According to r²SCAN+D3(BJ), triclinic Hf4 S2 Se10 Ti1 Zr1 (P1) (+1% isotropic strain within the (001) plane) has a strain energy of 1.190 meV/atom and an average in-plane stress (tensile positive) of 0.846 GPa.
When unstrained O2 Si1 (P42/mnm) is measured, the optical gap is 8.75 eV (single crystal, 290 K, optical absorption threshold). According to PBEsol, hexagonal O2 Si1 (P6_322) (uniaxial strain ∥ [1-100]: -3%) (remark: doubtful: the cell's symmetry or starting geometry may have kept it from a lower structure) has a calculated direct band gap of 5.613 eV.
At the PET-OMat-S (machine-learned potential) level, tetragonal Mo3 Nb5 (P4/mmm) shows a formation energy of -0.08 eV/atom.
Measurements on unstrained Ti3S (phase not stated) find a band gap of 0 eV (metallic, no gap). According to PBEsol, Ti3S (P6322) (on the lattice of Zr3S) has a calculated bandgap energy of 0.00 eV.
At the HSE06 level, orthorhombic ordered Mg0.25Cd0.75O (Cmmm) (Cmmm atomic arrangement) shows a calculated bandgap energy of 1.34 eV.
According to SevenNet-0 (machine-learned potential), Sc2Cu6Ge (C2/m) (at 3 GPa) has a volume per atom of 14.2 A^3/atom.
At the r²SCAN level, fergusonite LuTaO4 (C2/c) ((001) biaxial strain, ε_∥ = +1%, ε_⊥ = 0) shows a harmonic mean of the directional hole effective masses of 1.811 m0, a strain energy of 1.952 meV/atom and an average in-plane stress (tensile positive) of 3.541 GPa.
According to SevenNet-0 (machine-learned potential), rhombohedral Al2 Mo5 (R-3m) has a formation energy of -0.12 eV/atom.
According to AM05, CdCo2AsP (I4mm) has a magnetic moment of 0.05 Bohr magnetons per atom.
According to PBEsol, monoclinic O6 V2 Zn1 (C2) (uniaxial strain ∥ [100]: -2%) has a strain energy of 0.643 meV/atom.
At the PET-MAD-S 1.6+D3(BJ) (machine-learned potential) level, monoclinic Hf3 N8 Si3 (C2) shows a volume per atom of 11.5 A^3/atom.
According to PBEsol, BaTa2Sb2O11 (Cm) has a volume per atom of 16.4 A^3/atom.
At the PBEsol level, Ru4Pd4Ni (I4/mmm) (on the lattice of Fe4Pd4Ni) shows a mean density of states in a window of roughly ±0.2 eV centred on E_F of 1.331 states/eV per atom.
At the HSE06 level, InAl5As3P3 (P3m1) (-0.75% uniaxial strain along [11-20]) shows a mean ε_trans of 0.186 %.
At the r²SCAN level, orthorhombic Hf1 Si4 Ti2 W1 (Pmm2) (under 9 GPa) shows a cell length a of 3.002 angstrom, a b lattice parameter of 8.125 angstrom, a c of 4.801 angstrom, a density ρ of 8.088 g/cm3, a ⟨d_NN⟩ of 2.590 angstrom and a shortest Ti–neighbor distance in the first coordination shell of 2.557 angstrom.
At the optB88-vdW level, orthorhombic Hf2 Pt6 Sc3 Ta1 (Cmmm) shows a calculated bandgap energy of 0.00 eV.
At the HSE06 level, hexagonal C1 Ta1 Ti2 (P6_3/mmc) shows a calculated bandgap energy of 0.00 eV.
At the CHGNet 0.3.0 (machine-learned potential) level, a sheet of Si1 Te1 Zr1 (uniaxial ε = +1% along the shortest lattice translation) (remark: without LO-TO splitting) shows a top zone-centre optical mode of 301 1/cm.
According to r²SCAN+rVV10, Hf5Pt4Au (P4/mmm) (on the lattice of Ti5Pt4Au) has a mean density of states in a window of roughly ±0.2 eV centred on E_F of 0.650 states/eV per atom.
According to r²SCAN, cubic Al6 La1 Mn2 Y1 (Fm-3m) has a Hill-averaged Poisson ratio of 0.254, an isotropic aggregate V_P of 6.165 km/s, a shear sound speed (polycrystalline) of 3.538 km/s and a θ_D from elastic constants of 438.7 K.
According to r²SCAN, orthorhombic Hf1 O4 Sn1 (Pmn2_1) (+3% strain along the [001] axis, no transverse cell relaxation) has a strain energy of 8.545 meV/atom and a σ (uniaxial, tension positive) of 7.782 GPa.
At the r²SCAN+rVV10 level, orthorhombic Co1 Ta1 (Pmma) shows a mean density of states in a window of roughly ±0.4 eV centred on E_F of 0.943 states/eV per atom.
According to rSCAN, RbTl3I4 (Cmmm) has a calculated bandgap energy of 2.74 eV.
At the HSE06+D3(BJ) level, ReF6 (R-3) shows a magnetic moment of 0.14 Bohr magnetons per atom.
According to MACE-MPA-0 (machine-learned potential), KLaHf2O6 (P4/mmm) (on the lattice of KLaTi2O6) has a compression modulus of 300 GPa.
At the SevenNet-0 (machine-learned potential) level, trigonal Al2 Ca1 Cd2 Mg1 (P-3m1) (remark: without LO-TO splitting) shows a top zone-centre optical mode of 233 1/cm.
At the PBEsol level, orthorhombic Ni7 Pd1 Pt1 Ru3 (Pmmm) shows a mean density of states in a window of roughly ±0.4 eV centred on E_F of 1.763 states/eV per atom.
According to PET-OMAD-S (machine-learned potential), tetragonal Ge1 O3 Zr1 (P4mm) has a volume per atom of 13.8 A^3/atom.
According to PBEsol, monoclinic F1 Na2 S2 V1 (C2/m) (+1.12% [010]/[100] shear strain) has a mean density of states in a window of roughly ±0.4 eV centred on E_F of 0.436 states/eV per atom, a strain energy of 0.230 meV/atom and a shearing stress of 0.422 GPa.
At the TPSS level, monoclinic Ba1 Cs2 Pb2 Te4 (C2/m) (remark: doubtful: it includes the strain energy of another functional's geometry) shows a formation energy of -0.96 eV/atom.
According to LDA, Nb2Cu3 (P4/nmm) has a calculated bandgap energy of 0.00 eV.
At the PBEsol level, L12 Fe3Ga (uniaxial strain ∥ [111]: -1.5%) shows an atomic orbital magnetic moment (most magnetic element) of 0.058 μB, a strain energy of 2.914 meV/atom and a σ (uniaxial, tension positive) of -5.032 GPa.